When tetragonal beryllium cadmium tin oxide (BeCdSnO4) (P-42c) is calculated with HSE, the density is 5.332 g/cm³, the mean distance to the nearest neighbour is 1.762 Å, the lattice constant a is 4.993 Å and the lattice constant c is 7.600 Å. When hexagonal scandium polonide (ScPo) (P6_3/mmc) is calculated with r²SCAN, the lowest optical phonon at the zone centre (negative if imaginary) is 70.81 cm⁻¹. We ran rMS-RPBEl on cubic intermetallic GaCdBi2 (Fm-3m) and found that its theoretical band gap is 0.00 eV. When monoclinic intermetallic TiCo2Al5 (P2/m) is calculated with GGA-PBEsol, the theoretical band gap is 0.00 eV. We ran MVS on orthorhombic intermetallic Zr4InBi (Cmmm) and found that its density of states within about 0.2 eV of the Fermi level is 0.568 states/eV per atom. When ZrAu3 (Pmmn) (+3% biaxial strain in the (010) plane) is calculated with GGA-PBEsol, the volume is 18.2 Å³ per atom. We ran GGA-PBEsol on tetragonal intermetallic Fe2Ru9Cu (P4/mmm) (+0.75% (001) biaxial strain) and found that its theoretical band gap is 0.00 eV. When tetragonal intermetallic Hf7Mo (I4/mmm) is calculated with PET-OMat-S (machine-learned potential) (remark: without LO-TO splitting), the highest zone-center phonon is 147 cm⁻¹. We ran r²SCAN on Cd6SnS3Se4 (Cm) (+1% biaxial strain in the (001) plane) and found that its volume is 22.7 Å³ per atom. When trigonal NbS3Se3W2 (P3m1) is calculated with HSE06+D3(BJ), the theoretical band gap is 0.00 eV. We ran PET-MAD-S 1.6+D3(BJ) (machine-learned potential) on tetragonal Cl4Cs2I2Sn (I4/mmm) and found that its shear modulus (Hill average) is 7.73 GPa, its Young's modulus (Hill average) is 19.64 GPa, its elastic constant C11 is 25.69 GPa, its elastic constant C12 is 7.93 GPa, its elastic constant C13 is 11.18 GPa and its elastic constant C33 is 17.47 GPa. When trigonal GaSTeTl (P3m1) (+1% (0001) biaxial strain) is calculated with HSE06+D3(BJ), the theoretical band gap is 0.00 eV. We ran rev-vdW-DF2 on magnesium monoxide (MgO) and found that its volume is 9.4 Å³ per atom. When it is measured, the volume is 9.35 Å³/atom (300 K, diffraction). We ran r²SCAN on CoIn (C2/m) and found that its magnetic moment is 0.76 μB per atom. We ran HSE on monoclinic silver nickel fluoride (AgNiF4) (P2_1/c) (magnetic configuration: parallel) and found that its largest spin moment on one atom is 1.646 μB. When tetragonal MnNPb2Sb (P4/mmm) is calculated with SCAN (remark: not the ground state), the density of states within about 0.2 eV of the Fermi level is 0.439 states/eV per atom, the spin polarisation near the Fermi level is -1.86 % and the largest spin moment on one atom is 4.020 μB.